{"compound": "triclinic CuWO4", "space_group": "P-1", "method": "DFT-r2SCAN", "cell volume per atom [Å3/atom]": 11.1, "measured": "volume 11.10 Å³/atom (diffraction)"}
{"compound": "Os2P2NCl", "space_group": "Pc", "system": "-2.25% uniaxial strain along [010]", "method": "HSE06@PBE", "calculated minimum direct band gap [eV]": 1.121}
{"compound": "orthorhombic Sr2HfTiO6", "space_group": "Amm2, orthorhombic", "system": "+4.5% shear strain between [001] and [100]", "method": "SevenNet-0 (machine-learned potential)", "strain energy per atom [meV per atom]": 6.293, "τ [GPa]": 3.368}
{"compound": "monoclinic WMo3Se3Te5", "space_group": "Pm, monoclinic", "method": "DFT (LDA)", "mean density of states in a window of roughly ±0.4 eV centred on EF [states/eV per atom]": 0.323}
{"compound": "tetragonal SrSnBr4", "space_group": "P4/nmm, tetragonal", "system": "at 3 GPa", "method": "rVV10", "calculated band gap [eV]": 2.08}
{"compound": "tetragonal Ta3Ru2", "space_group": "P4/mmm, tetragonal", "system": "-0.5% biaxial strain in the (100) plane", "method": "DFT-PBE", "mean density of states in a window of roughly ±0.2 eV centred on EF [states/eV per atom]": 0.937}
{"compound": "LiPd2FeO4", "space_group": "C2/m", "system": "+3% biaxial strain in the (010) plane, other dimensions held", "method": "DFT-PBEsol", "mean density of states in a window of roughly ±0.2 eV centred on EF [states/eV per atom]": 0.434, "spin polarization near EF [%]": -17.34, "maximum site-projected spin moment [μB]": 1.955, "strain energy per atom [meV per atom]": 23.70, "mean in-plane stress (negative in compression) [GPa]": 11.44}
{"compound": "orthorhombic WMoP2I2", "space_group": "Pmc2_1, orthorhombic", "system": "-1% uniaxial strain along [001]", "method": "r2SCAN+D3(BJ)", "length of lattice vector a [angstrom]": 3.447, "lattice parameter b [angstrom]": 12.73, "lattice parameter c [angstrom]": 6.119, "density [g/cm^3]": 7.366, "average distance from each atom to its closest neighbor [angstrom]": 2.522, "shortest W–X distance (X in the first shell) [angstrom]": 2.414}
{"compound": "xenotime-type scandium phosphate", "system": "+1.5% uniaxial strain along [110], other dimensions held", "method": "DFT-PBE", "calculated band gap [eV]": 4.62, "measured": "unstrained ScPO4 (I41/amd): optical gap 7.5 eV (powder, exciton peak in VUV luminescence excitation spectrum)"}
{"compound": "tetragonal K4Na2Ni2O5", "space_group": "P4_2/mnm, tetragonal", "method": "DFT-r2SCAN", "net magnetization [Bohr magnetons per atom]": 0.00}
{"compound": "trigonal CuZnO2", "space_group": "P3m1, trigonal", "method": "MACE-MPA-0 (machine-learned potential)", "cell volume per atom [Å3/atom]": 12.1}
{"compound": "ScSbSe3", "system": "isolated sheet", "method": "DFT-PBE", "CBM effective mass [m0]": 0.21}
{"compound": "α-cesium lead chloride", "method": "PET-OMAD-S (machine-learned potential)", "remark": "without LO-TO splitting", "highest optical phonon frequency at Γ [cm⁻¹]": 137}
{"compound": "TaSiC2", "space_group": "P3m1", "system": "P3m1 order with 12% unlike pairs", "method": "DFT-r2SCAN", "remark": "doubtful: it includes the strain energy of another functional's geometry", "energy difference ΔE with respect to the P3m1 arrangement having 25% dissimilar-atom pairs [meV per atom]": -46.19}
{"compound": "sulvanite (Cu3VS4)", "method": "DFT-HSE06", "calculated band gap [eV]": 2.06, "measured": "optical gap 1.3 eV (at an unstated temperature, by infrared absorption)"}
{"compound": "orthorhombic strontium hafnate", "space_group": "Imma, orthorhombic", "system": "+1.5% biaxial strain in the (001) plane", "method": "HSE06@PBE", "calculated band gap [eV]": 5.71, "measured": "unstrained SrHfO3 (cubic perovskite, Pm-3m): band gap 6.1 eV"}
{"compound": "orthorhombic ordered NbAs0.25P0.75", "space_group": "Pmm2, orthorhombic", "method": "DFT-PBEsol", "mean density of states in a window of roughly ±0.2 eV centred on EF [states/eV per atom]": 0.144}
{"compound": "WC-type tungsten mononitride", "method": "DFT-PBE", "density [g/cm^3]": 15.83, "average distance from each atom to its closest neighbor [angstrom]": 2.205, "length of lattice vector a [angstrom]": 2.871, "lattice parameter c [angstrom]": 2.907, "W-site bond length averaged over the 6 nearest neighbours [angstrom]": 2.205, "measured": "density 15940 kg/m³, or 15.94 g/cm³ (hexagonal), a = 2.893, c = 2.826 Å (hexagonal, WC type (Bh), possibly oxygen-containing)"}
{"compound": "monoclinic Pd3Co", "space_group": "C2/c, monoclinic", "method": "DFT-PBEsol", "mean density of states in a window of roughly ±0.2 eV centred on EF [states/eV per atom]": 1.221, "spin polarization near EF [%]": -69.03, "maximum site-projected spin moment [μB]": 2.054, "measured": "Pd3Co (phase not stated): ordered moment 1.92 μB (for Co, neutron diffraction)"}
{"compound": "monoclinic W2V2S7Se", "space_group": "Pm, monoclinic", "method": "r2SCAN+rVV10", "mean density of states in a window of roughly ±0.4 eV centred on EF [states/eV per atom]": 0.184, "spin polarization near EF [%]": -39.89, "maximum site-projected spin moment [μB]": 0.958}
{"compound": "rhodochrosite (manganese carbonate)", "method": "MACE-MPA-0 (machine-learned potential)", "cell volume per atom [Å3/atom]": 11.0, "measured": "volume 10.29 Å³/atom (295 K, diffraction)"}
{"compound": "cobalt bromide", "system": "isolated sheet, on the lattice of CoCl2", "method": "DFT-HSE06", "calculated band gap [eV]": 2.94}
{"compound": "monoclinic Sc4GaB2N7", "space_group": "Cm, monoclinic", "method": "PET-OMat-S (machine-learned potential)", "ΔHf [eV atom⁻¹]": -1.10}
{"compound": "trigonal LiCuIBr", "space_group": "P3m1, trigonal", "method": "optB88-vdW", "K0 [GPa]": 26}
{"compound": "orthorhombic LiSi2N3", "space_group": "Cmc2_1, orthorhombic", "method": "DFT-PBEsol", "lowest zone-center optical phonon frequency (negative if imaginary) [cm⁻¹]": 252.3, "average high-frequency dielectric constant": 4.341, "n∞ (orientational average)": 2.084}
{"compound": "trigonal SnPt2S3Se3", "space_group": "P3m1, trigonal", "method": "rev-vdW-DF2", "ΔHf [eV atom⁻¹]": -0.39}
{"compound": "monoclinic ordered Si0.5Ge0.5O2", "space_group": "P2_1/c, monoclinic", "system": "+0.75% biaxial strain in the (001) plane", "method": "DFT-PBE", "CBM effective mass [m0]": 0.33}
{"compound": "orthorhombic B5N3As2", "space_group": "Imm2, orthorhombic", "method": "DFT-PBEsol", "mean density of states in a window of roughly ±0.2 eV centred on EF [states/eV per atom]": 0.042}
{"compound": "cubic LAO", "system": "+1% biaxial strain in the (001) plane", "method": "revPBE+D3(BJ)", "remark": "without LO-TO splitting", "highest optical phonon frequency at Γ [cm⁻¹]": 700}
{"compound": "monoclinic V3Mn3Pb2", "space_group": "Pm, monoclinic", "method": "MACE-MPA-0 (machine-learned potential)", "ΔHf [eV atom⁻¹]": 0.25}
{"compound": "HfTi3VN5", "space_group": "Cm", "system": "+2% biaxial strain in the (100) plane, other dimensions held", "method": "DFT-r2SCAN", "mean density of states in a window of roughly ±0.2 eV centred on EF [states/eV per atom]": 0.369, "strain energy per atom [meV per atom]": 15.03, "mean in-plane stress (negative in compression) [GPa]": 12.19}
{"compound": "tetragonal ordered Cs0.5Rb0.5", "space_group": "P4/mmm, tetragonal", "system": "+2% biaxial strain in the (100) plane", "method": "DFT-PBE", "calculated band gap [eV]": 0.00}